{"formula": "Ag3Pd3Sb2", "sg": "I-4m2, #119", "xc": "GGA-PBEsol", "DOS near EF (about ±0.2 eV) [states/eV per atom]": 0.493}
{"formula": "SrNiPO5", "sg": "C2", "xc": "PBE+U", "net spin moment [μB per atom]": 0.1}
{"formula": "Li3GaAs2Mo2O14", "sg": "P-1", "xc": "MACE-MPA-0 (machine-learned potential)", "bulk modulus [GPa]": 71}
{"formula": "ordered W0.75Mo0.25S2", "sg": "P-6m2, #187", "case": "(0001) in-plane biaxial strain of +0.75%", "xc": "CHGNet 0.3.0+D3(BJ) (machine-learned potential)", "average volume per atom [Å³/atom]": 18}
{"formula": "ScPd", "sg": "Pm-3m, #221", "measured": "formation enthalpy = -179 kJ/mol", "xc": "GGA-PBE", "enthalpy of formation [eV atom⁻¹]": -0.9}
{"formula": "Cs2Zn3N2Se", "sg": "P6/mmm", "xc": "MACE-MPA-0 (machine-learned potential)", "average volume per atom [Å³/atom]": 30}
{"formula": "W2MoTaSe8", "sg": "P3m1, #156", "case": "under 4 GPa pressure", "xc": "r²SCAN+rVV10", "DOS near EF (about ±0.4 eV) [states/eV per atom]": 0.190}
{"formula": "PtPI", "case": "2D sheet", "xc": "GGA-PBEsol", "remark": "doubtful", "ionization energy [eV]": 4.4}
{"formula": "Ti3MoSi4", "sg": "Pm", "case": "+3% uniaxial strain along [010]", "xc": "r²SCAN", "calculated VBM–CBM gap [eV]": 0.0}
{"formula": "CrPSe4", "case": "2D sheet", "xc": "rSCAN", "net spin moment [μB per atom]": 0.5}
{"formula": "SnTiSi2O8", "sg": "Pmmm, #47", "xc": "rigid-ion Morse (force field)", "remark": "without LO-TO splitting", "highest optical phonon frequency at Γ [1/cm]": 975}
{"formula": "ZrHf2TiSi4", "sg": "Pmm2, #25", "xc": "PET-OMAD-S (machine-learned potential)", "enthalpy of formation [eV atom⁻¹]": -0.6}